1. CdMn3Se4 (cadmium manganese selenide) (P3m1, No. 156), Bi substitutional on Se (BiSe) (site 4 of 4), 25% Bi-doped, under +2.4% (0001) epitaxial strain: LDA computed ε(lowest unoccupied) − ε(highest occupied) 0.000 eV
2. intermetallic TiTa2 (P-3m1, No. 164), (0001) face, 5.7 Å thin film: PBE computed energy band gap 0.00 eV
3. SnSiGe2 (R3m), (11-20) surface, 8.2 Å film, hydrogen-capped: PET-OMat-S (machine-learned potential) γ (relative to bulk and molecular H2) 0.154 J/m²
4. TaNbC2 (tantalum niobium carbide) (C2/m, No. 12), (010) face, 7.9 Å thin film: r2SCAN mean nearest-neighbour distance 2.141 Å, geometric slab thickness excluding atomic radii 6.318 Å, minimum atomic pair distance r_min 2.079 Å
5. GeHfTe4 (Cmc21, No. 36), (110) face, 3.8 Å thin film: r2SCAN ionization energy 5.24 eV
6. Fe2O3 (iron oxide) (R-3c, No. 167): PBEsol volume per atom 8.5 Å³ per atom; vs experimental value: Fe2O3 (C2/c): volume = 10.07 Å³/atom (293 K, diffraction)
7. BaAgO2 (Cmcm), (001) surface, 8.7 Å film: PBE surface energy σ 0.37 J/m²
8. SnO, sheet: PBEsol EA 2.92 eV
9. InAlSb2 (indium aluminum antimonide) (P-4m2, No. 115), neutral In-on-Sb antisite (InSb), vs. pure elements, 32 atoms/cell: PBEsol energy of formation 1.74 eV
10. C2HfSi, (11-20)-cut slab, ca. 10 Å thick, in the ordered crystal's own setting, outermost Hf sites occupied by Ta: vdW-DF-cx near-Fermi-level density of states (DOS, window half-width ≈ 0.2 eV) 0.221 states/eV per atom
11. In5AlP6 (indium aluminum phosphide) (Pm, No. 6): optB88-vdW m_e* 0.07 m_0
12. Zr2TiN3 (zirconium titanium nitride) (I4/mmm, No. 139), (001) face, 20.3 Å thin film: r²SCAN+rVV10 electron work function 2.17 eV